{"compound": "Cs2SnF6", "space_group": "Fm-3m", "method": "PBEsol", "K0 [GPa]": 14}
{"compound": "Ta", "space_group": "Im-3m", "system": "at 2 GPa", "expt.": "Ta (Im-3m) at ambient pressure: bulk modulus 200 GPa", "method": "EAM (force field)", "K0 [GPa]": 201}
{"compound": "ordered ZnGe₀.₅Si₀.₅N₂", "space_group": "Pc", "method": "PET-OMat-S (machine-learned potential)", "K0 [GPa]": 176}
{"compound": "alpha-GaN", "expt.": "bulk modulus 195 GPa (wurtzite)", "method": "PET-MAD-S 1.6+D3(BJ) (machine-learned potential)", "K0 [GPa]": 193}